| Formula | Symmetry | Case | lab value | Theory | Remark | Result |
|---|---|---|---|---|---|---|
| B2 TiRu | Pm-3m | - | - | DFT-r2SCAN | - | room-temperature resistivity 5 micro-ohm cm |
| MgPdSn | F-43m | - | - | DFT-r2SCAN | - | crystal density 6.63 g/cm³; energy relative to the most stable decomposition products -9 meV per atom; atomization energy per atom 3.57 eV/atom; density of states at the Fermi energy 0.42 per eV per atom |
| CaB3C4N | P-6m2 | - | - | a calculation of effective masses (r²SCAN on HSE06's structure, without spin-orbit coupling) | - | effective hole mass m_h* along the direction of smallest mass 0.34 mₑ; m_h* along the heaviest direction 3.78 mₑ; vertical energy spacing from the valence band edge to the next band below 2.94 eV; minimum interband spacing to the next-higher band over near-edge electron states 1.32 eV; minimum VB1–VB2 splitting over states near the VBM 2.69 eV; larger of the average electron and hole effective masses in r2SCAN 0.59 mₑ |
| RbTaOCl4 | P2/c | - | - | a symmetry test for piezoelectricity | - | maximum energy harvesting figure of merit e31,f²/ε 0.0 GPa; hydrostatic piezoelectric charge coefficient 0.0 pC/N; max. piezoelectric shear coefficient d_shear 0.0 pC/N; maximum thickness-shear mode (TSM) coupling k² 0.0 % |
| ordered Mg0.5Zn0.5Ga2N2 | P-3m1 | - | - | DFT-HSE06 | - | magnetization M 0.0 Bohr magnetons per atom |
| tungsten(IV) sulfide (WS2) | P6_3/mmc | - | volume 17.68 Å³/atom (diffraction) | HSE06+D3 | - | mean atomic volume 17 A^3/atom |
| Br3KMg | P6_3/mmc | - | - | r²SCAN+rVV10 | without LO-TO splitting | ω_max(Γ) 346 cm⁻¹ |
| BiDyPbS4 | Pnma | temperature: 300 | - | DFT-r2SCAN | - | r2SCAN Boltzmann-transport lattice thermal conductivity κ_l along the best-conducting direction at 300 K 1.15 W m⁻¹ K⁻¹; isotope-pure κ_ph at T = 300 K, averaged over directions (BTE, r2SCAN) 0.74 W m⁻¹ K⁻¹; relative weight of four-phonon processes in the scattering of heat-conducting phonons at 300 K (r2SCAN Boltzmann transport) 21 %; Λ_50 at 300 K (phonon BTE, r2SCAN) 5.1 nm |
| Cu9P4 | Pm-3m | - | - | DFT-r2SCAN | - | calculated energy band gap 0.0 eV |
| BIr2PSr | I4mm | - | - | r²SCAN+rVV10 | - | crystal density 10.04 g/cm³; energy relative to the most stable decomposition products 82 meV per atom; atomization energy per atom 6.18 eV/atom; density of states at the Fermi energy 0.23 per eV per atom |
| OSeZr | P2_13 | - | - | r²SCAN with independent particles and HSE06's gap, at long wavelengths | - | long-wavelength birefringence in the independent-particle approximation 0.000; independent-particle refractive index in the long-wavelength limit 2.76 |
| AgCa2LuSe4 | Cmmm | - | - | r²SCAN+rVV10 | - | crystal density 5.78 g/cm³; energy relative to the most stable decomposition products 20 meV per atom; atomization energy per atom 4.70 eV/atom |
| Mg3N4W | Fmm2 | - | - | r²SCAN+rVV10 | - | formation enthalpy -1.0 eV/atom |
| Sc3PbN | Pm-3m | - | - | DFT-PBE | - | crystal density 6.53 g/cm³; energy relative to the most stable decomposition products -27 meV per atom; atomization energy per atom 5.16 eV/atom; density of states at the Fermi energy 0.68 per eV per atom |
| B2 ScRu | Pm-3m | - | - | DFT-r2SCAN | - | root-mean-square band velocity at E_F 7.01 10⁵ m/s |
| β-tin difluoride | P2_12_12_1 | - | - | r²SCAN+rVV10 | - | ω_max(Γ) without LO-TO splitting 450 cm⁻¹; wavenumber of the most intense Raman band in the 120–400 cm⁻¹ region 363 cm⁻¹; differential Raman cross-section per unit volume of the most intense peak between 120 and 400 cm⁻¹ 108.4 10⁻⁹ per cm and steradian; differential Raman cross-section per unit volume summed over all non-LO lines between 120 and 400 cm⁻¹ 161.7 10⁻⁹ per cm and steradian; area of the most intense Raman band in the 120–400 cm⁻¹ range as a percentage of the full-spectrum area 26 % |
| Li3Al2 | R-3m | - | - | r²SCAN, for the best-conducting or the mean polarisation | - | lowest plasmon energy for the electric field along the most conductive direction or averaged over directions 1.21 eV |
| In2SrTl2 | I4/mmm | - | - | DFT-r2SCAN | - | mean atomic volume 31 A^3/atom |
| BaIn3Zn | I4mm | - | - | DFT-PBEsol | - | mean atomic volume 26 A^3/atom |
| LuS3Y | Imm2 | - | - | r²SCAN+rVV10 | - | formation enthalpy -2.4 eV/atom |
| BaCeKO6Ta | F-43m | - | - | r²SCAN+rVV10 | - | magnetization M 0.0 Bohr magnetons per atom |
| AlPd2Ti2 | I4/mmm | - | - | r²SCAN+rVV10 | - | crystal density 7.36 g/cm³; energy relative to the most stable decomposition products 9 meV per atom; atomization energy per atom 5.13 eV/atom; density of states at the Fermi energy 0.62 per eV per atom |
| AgTe2 | Pa-3 | - | - | DFT-r2SCAN | - | mean atomic volume 29 A^3/atom |
| AsCaLi | Pnma | - | - | r²SCAN, averaged at 300 K | - | average hole effective mass 0.44 mₑ |
| Ba2IrNbO6 | Fm-3m | - | - | DFT-HSE06 | - | calculated energy band gap 3.0 eV |
| Li5N2Ni | P2/m | - | - | DFT-r2SCAN | - | highest magnetic moment on any atom 0.73 μ_B; saturation magnetic polarisation J_s 0.00 T; unsigned degree of spin polarisation at E_F 0.0 %; energy of the lowest non-ferromagnetic order relative to the ferromagnetic state -14 meV per magnetic atom |
| Ge3Ti5 | P6_3/mcm | - | volume 16.06 Å³/atom (diffraction) | DFT-r2SCAN | - | mean atomic volume 16 A^3/atom |
| hollandite titanium(IV) oxide | I4/m | - | - | r²SCAN+rVV10 | - | magnetization M 0.0 Bohr magnetons per atom |
| HSrZn | Pnma | - | - | r²SCAN+rVV10 | - | integrated solar absorptance A_sol of an optically flat surface 53 %; Q_LSP (−ε′/ε″) at 633 nm 0.00; reflectivity at 633 nm 44 %; T_vis (daylight, 10 nm thick film) 48 %; reflectance difference between polarizations at 633 nm 18 points |
| Bi2Sb2Se3Si2 | P-3m1 | temperature: 300 | - | Boltzmann equation in PET-MAD (on a structure that the potential relaxed and DFT didn't) | - | mean LTC at 300 K (phonon Boltzmann equation, machine-learned force field) 6.30 W m⁻¹ K⁻¹; phonon thermal conductivity in the direction of highest conductivity at 300 K from Boltzmann transport calculations with an ML potential 9.30 W m⁻¹ K⁻¹; lowest principal lattice thermal conductivity (LTC) at 300 K from a phonon BTE calculation with a machine learning potential (MLP) 0.30 W m⁻¹ K⁻¹; lattice thermal conductivity anisotropy ratio κ_max/κ_min at 300 K (BTE, machine-learned potential) 28.86; Tr(κ_L)/3 of the isotope-pure crystal at 300 K from the phonon Boltzmann equation with an ML interatomic potential 6.80 W m⁻¹ K⁻¹; mean frequency-normalised phonon linewidth at 300 K from MLIP-based Boltzmann transport 2.5 % |
| rutile germanium oxide | P4_2/mnm | - | - | derived from r²SCAN and from harmonic phonons (PBEsol) | - | PBEsol harmonic phonon heat capacity per unit volume at 298 K 3.09 MJ/(m³·K) |
| Rh2BeH2 | I4/mmm | - | - | DFT-r2SCAN | - | mean atomic volume 8 A^3/atom |